According to GGA-PBEsol, Mn substituting for Ti in Ruddlesden-Popper Sr2TiO4 (space group I4/mmm) (1 in 5) (remark: doubtful: differences from other cells or methods may come from unequal k-meshes, smearings or other settings) has a largest local magnetic moment (spin contribution) of 2.427 μ_B.
At the LDA level, the (110) surface plane of Co₂AgAl₃ (space group #123) (slab thickness = 8.0 Å) shows a vacuum work function of 4.91 eV.
According to GGA-PBEsol, a substitutional As impurity at the In site (As_In) (site 1 of 2) in bixbyite In₂O₃ (1 out of 16) has a substitutional energy of 1.97 eV.
According to PBEsol+DMFT, the (112̄0) surface plane of V₂PdAgS₄ (space group #164) (slab thickness = 4.7 Å) has a largest paramagnetic-state d-shell local moment at long times of 0.595 μ_B, a maximum equal-time d-shell moment of 1.863 μ_B and a quasiparticle mass renormalization of 1.380.
At the r2SCAN+SOC level, the (110) surface plane of Pt₅Al (space group #123) (slab thickness = 5.9 Å) shows a mean density of states in a window of roughly ±0.2 eV centred on E_F of 1.039 states/eV per atom.
According to HSEsol, CaMg5ZnCu (space group Imm2) has a mean density of states in a window of roughly ±0.4 eV centred on E_F of 0.401 states/eV per atom.
At the HSE level, the (001) surface of SrMgSn (space group Pnma) (17.5 Å film) (remark: doubtful: it includes the strain energy of another functional's geometry) shows a surface energy γ of 0.72 J m-2.
According to PBEsol+D3(BJ), an isolated sheet of In₂Ga₂SSe₃ (space group #6) (2 ML) has a computed E_g of 1.21 eV.
At the r²SCAN level, Ga substituting for Au (next to 2 Au and 10 Cu) in Au3Cu13 (space group Amm2) (1 in 6) shows a substitutional energy of -0.40 eV.
At the HSE level, MoAs2 (space group Cmc21) shows a mean density of states in a window of roughly ±0.2 eV centred on E_F of 0.112 states/eV per atom.
According to r²SCAN, the (001) surface plane of CoNi₂ (space group #141) (slab thickness = 20.7 Å) has a surface energy γ of 2.52 J m-2.
At the TM level, MgPd₂ (space group #62) (remark: doubtful: it includes the strain energy of another functional's geometry) shows a ΔH_f of -0.52 eV/atom.
At the GGA-PBEsol level, the (100) surface plane of Sr₄CaS₅ (space group #139) (slab thickness = 6.3 Å) shows a computed E_g of 1.30 eV.
At the r²SCAN level, a substitutional Re impurity at the Ru site (Re_Ru) in Ba₃LaRu₂O₉ (space group #194) (1 out of 4) (remark: doubtful) shows a cell spin magnetic moment of 3 μ_B and a largest local magnetic moment (spin contribution) of 0.911 μ_B.
As measured, undoped Bi4Si3O12 (I-43d) has an optical gap of 4.35 eV (single crystal, transmission cut-off wavelength). At the SCAN+rVV10 level, a substitutional Re impurity at the Bi site (Re_Bi) in eulytine (Bi₄Si₃O₁₂) (1 out of 8) (remark: doubtful) shows a computed largest E_g near the Fermi energy of 1.425 eV.
At the r²SCAN level, a substitutional Cu impurity at the Ag site (Cu_Ag) in AgGa₆Sn (space group #123) (1 out of 4) shows a substitutional energy of 0.10 eV.